Calculated properties

AgAlTe2 (P-4m2), temperature: 300, carriers: holes, doping: 19 | r²SCAN's bands with HSE06's correction to the gap (with spin-orbit coupling) | computed SOC-corrected band gap 1.29 eV [experimental value: AgAlTe2 (I-42d): band gap = 2.27 eV (300 K, room-temperature measurement quoted from Tell et al.)]
AlGe3Si6 (I-4m2) | PBEsol, Reuss's bound at 300 K | B_R (300 K, PBEsol) 78 GPa
RbNaHF (P4/nmm) | DFT-HSE06 | computed bandgap energy 4.94 eV
TbCrC2 (Pnma) | DFT-r2SCAN | root mean square Fermi velocity 2.98 10⁵ m/s